According to LDA, SnSiSe4 in I-4, #82 has a calculated energy band gap of 1.50 eV.
According to mBEEF, CdZnS2 in I-42d, #122 has a calculated energy band gap of 2.28 eV.
At the evGW@r2SCAN level, LaBiAl2O6 in I4mm, #107 shows a calculated energy band gap of 5.05 eV.
At the HSE06 level, CsAu2Cl2I in P21/m shows a calculated energy band gap of 2.43 eV.
At the HSE03+SOC level, In2Ga5Sb7 in I-4m2, #119 (remark: doubtful: the gap is so narrow that the bands may be crossed or inverted) shows a calculated energy band gap of 0.13 eV.
At the TASK level, BeZn2O3 in Imm2, #44 shows a calculated energy band gap of 3.19 eV.
According to CAM-B3LYP, In2C3N6 in R-3c, #167 has a calculated energy band gap of 6.25 eV.
At the HSE06 level, MoSiB4 in P6/mmm, #191 shows a calculated energy band gap of 0.00 eV.
According to HSE06, GaGe in Cm, #8 has a calculated energy band gap of 0.00 eV.
According to MS-B86bl, ScVB4 in P6/mmm, #191 has a calculated energy band gap of 0.00 eV.
At the HSE06 level, InAl3P2SbAs in Amm2 (at 3 GPa) shows a calculated energy band gap of 0.50 eV.
According to HSE06, CdZn5S4Se2 in P3m1, #156 (+3.38% [11-20]/[1-100] shear strain) has a calculated energy band gap of 1.75 eV.
At the HSE12s+SOC level, Y2In2S in R-3m (+2% biaxial strain in the (0001) plane, other dimensions held) shows a calculated energy band gap of 0.00 eV.
In the lab, unstrained As2Se3 (amorphous) shows an optical gap of 1.77 eV. According to HISS, arsenic(III) selenide (As2Se3) in C2/m, #12 (under uniaxial strain of +1.5% in the [100] direction) has a calculated energy band gap of 1.33 eV.
According to LDA, Au3Cu5 in Cmmm, #65 (-1.2% equibiaxial strain in (001)) has a calculated energy band gap of 0.00 eV.
Experimentally, HfN (Fm-3m) has a band gap of 0 eV (a metal, no gap). According to HSE06, HfN in P-62m has a calculated energy band gap of 0.00 eV.
According to PBEsol, Al5Si in Cmmm, #65 has a calculated energy band gap of 0.00 eV.
At the PBEsol+D3(BJ) level, MgCdS2 in R3m, #160 shows a calculated energy band gap of 1.90 eV.
At the HISS level, TaV3Mo4 in Pmmm, #47 shows a calculated energy band gap of 0.00 eV.
At the DD-r2SCANH level, Ca2YAgSe4 in P2/m shows a calculated energy band gap of 2.12 eV.
At the HSE06 level, Hg8S6SeTe in R3m, #160 shows a calculated energy band gap of 0.00 eV.
At the HSE06 level, Cd6SSe5 in P3m1, #156 shows a calculated energy band gap of 1.58 eV.
At the HSE12 level, TiVW2 in P4/mmm, #123 shows a calculated energy band gap of 0.00 eV.
According to DD-RSH-CAM, Ba2AgAs in R-3m, #166 (at the lattice parameters of Ba2AgP) has a calculated energy band gap of 1.03 eV.
According to N12, Cs2NaLuI6 in Fm-3m, #225 has a calculated energy band gap of 3.48 eV.
In the lab, NaNbO3 (Pbcm) shows a band gap of 3.4 eV (photoconductivity). At the DD-RSH-CAM level, ilmenite-type sodium metaniobate in R-3, #148 shows a calculated energy band gap of 7.31 eV.
At the M06 level, BeZn3S4 in I-42m, #121 shows a calculated energy band gap of 4.57 eV.
Experimentally, SrTiN2 (P4/nmm) has a band gap of 1.63 eV (polycrystal, optical absorption edge). According to HISS, SrTiN2 in I-42d has a calculated energy band gap of 4.06 eV.
According to PBEsol+D3(BJ), InGaAl2N4 in P-42m, #111 has a calculated energy band gap of 1.94 eV.
At the HSE06+D3(BJ) level, BiAsSe3 in R3m (at 3 GPa) shows a calculated energy band gap of 0.39 eV.
At the WC level, ZrTiZn in P4/nmm, #129 shows a calculated energy band gap of 0.00 eV.
When CdTe (P63mc) is measured, the band gap is 1.47 eV (film, UV-Vis absorption). According to HSE06, wurtzite CdTe in P63mc (-1% uniaxial strain along [0001]) has a calculated energy band gap of 1.58 eV.